Calculated properties

1. LuGaO3 (space group P63cm): HSE06 (remark: without LO-TO splitting) top zone-centre optical mode 727 1/cm
2. frankdicksonite (BaF$_2$), (111) surface: r2SCAN surface formation energy 0.35 J/m2 [observed: surface energy = 0.28 J/m² (single crystal, (111) face, low temperature, cleavage)]
3. Co2 Ge2 Sr1 (space group I4/mmm, tetragonal): G0W0 from r²SCAN excited-electron lifetime at 2 eV from one-shot GW 4.6 fs, inelastic mean free path of electrons at 2 eV from one-shot GW 2.6 nm, inelastic mean free path of electrons at 5 eV from one-shot GW 1.3 nm, inelastic lifetime τ of 2 eV holes in the G0W0 approximation 3.2 fs, hole λ$_{inel}$ (2 eV, G₀W₀) 0.4 nm
4. Mg1 Te1 (space group F$\bar{4}$3m, cubic): r²SCAN, for one domain at 0 K magnitude of d$_{33}$ along [001] 0.0 pC/N
5. Cu2 Te3 Ti1 (space group C2/m, monoclinic): r2SCAN elastic shear modulus 28 GPa, Young modulus 69 GPa
6. In (space group Fm$\bar{3}$m, cubic), (111) surface: r²SCAN+rVV10 E$_{vac}$ − E$_F$ 3.96 eV [observed: In (I4/mmm): work function = 4.1 eV (approximate)]
7. Ca1 Si3 Sr4 (space group I4/mcm, tetragonal), (112) surface: r2SCAN surface formation energy 0.66 J/m2
8. F6 Pt1 Zn1 (space group R$\bar{3}$, rhombohedral): r²SCAN, harmonic r2SCAN rms vibrational amplitude of F per Cartesian direction at 298 K 0.115 angstrom
9. Zr2Se3S3 (space group Pm): HSE06 theoretical minimum direct band gap 1.34 eV
10. Cd1 Ga1 Sm1 (space group P$\bar{6}$2m, hexagonal), (11$\bar{2}$0) surface: r2SCAN surface formation energy 1.22 J/m2
11. Cr4 S8 Si1 (space group F$\bar{4}$3m, cubic): r²SCAN+U bulk elastic modulus 68 GPa
12. As1 Bi1 In2 (space group I$\bar{4}$2d, tetragonal): r²SCAN+rVV10 theoretical density 6.54 g/cm³, decomposition energy ΔE$_d$ (compound minus competing phases) 20 meV atom⁻¹, cohesive energy E$_c$ 2.91 eV atom⁻¹, DOS at E$_F$ 0.00 per eV per atom
13. Cu1 Mg4 Pd3 (space group R$\bar{3}$m, rhombohedral): r2SCAN elastic shear modulus 32 GPa, Young modulus 86 GPa
14. Zr3SnO8 (space group P-43m): Boltzmann equation in r²SCAN fraction of the phonon thermal conductivity carried by interband tunneling at room temperature (r2SCAN BTE) 16.39 %, κ$_{ph}$ anisotropy ratio (max/min, 300 K, r2SCAN-BTE) 1.00, minimum principal component of κ$_{ph}$(300 K) from the BTE at the r²SCAN level 4.08 W/m·K, average frequency-normalised phonon linewidth at room temperature (Boltzmann transport, r2SCAN) 3.55 %, Tr(κ$_L$)/3 at room temperature from DFT (r2SCAN) and the Boltzmann transport equation 4.08 W/m·K, r²SCAN κ$_l$,avg at room temperature and grain size d = 20 nm 2.97 W/m·K
15. As1 Mg3 N1 (space group I4/mcm, tetragonal), spin-unpolarized: r²SCAN+rVV10 theoretical density 3.63 g/cm³, cohesive energy E$_c$ 3.58 eV atom⁻¹
16. K2 Sn1 Te4 Zn1 (space group I$\bar{4}$2m, tetragonal): r2SCAN elastic shear modulus 12 GPa, Young modulus 30 GPa
17. As4 Th1 Y3 (space group Cmmm, orthorhombic): the Boltzmann equation for a metal (r²SCAN, scaled by Ziman's formula, with PBEsol's spin-orbit correction) phonon-limited resistivity at 77 K from the Ziman formula (r2SCAN, including any spin-orbit correction) 2.56 uOhm cm
18. SrZn2P2 (space group P-3m1): HSE06 theoretical electronic band gap 1.51 eV [observed: band gap = 1.7 eV (powder, diffuse reflectance)]
19. SmNi4As2 (space group P42/mnm): phonons alone in r²SCAN, at 300 K electron mean free path λ at room temperature (r2SCAN, with any SOC correction) 3.9 nm, phonon contribution to the electrical resistivity at room temperature at the r2SCAN level, with any spin-orbit coupling (SOC) correction included 45.06 uOhm cm
20. Mo1 Pt2 Si3 (space group Pmc2$_1$, orthorhombic): r2SCAN elastic shear modulus 104 GPa, Young modulus 267 GPa
21. m-HfO$_2$: HSE06 electronic dielectric constant 4.26, lowest zone-center optical phonon frequency 112 1/cm, ω$_{max}$(Γ) with LO–TO splitting 808 1/cm [observed: HfO2 (phase not stated): electronic permittivity = 4 (refractive index squared)]
22. Ag2 Ge1 S3 (space group Cmc2$_1$, orthorhombic): strained cells' stresses (r²SCAN) longitudinal modulus M passed to AMSET 76 GPa
23. CeMnTeO6 (space group P-31c): r²SCAN+U max. atomic moment 4.08 Bohr magnetons, magnetization 0.49 T, energetic preference for ferromagnetism over the lowest-lying alternative ordering 12 meV per magnetic atom
24. Pb3 Y1 (space group Pm$\bar{3}$m, cubic): r2SCAN formation energy from the elements -0.36 eV atom⁻¹ [observed: formation enthalpy = -112.1 kJ/mol (direct isoperibol calorimetry)]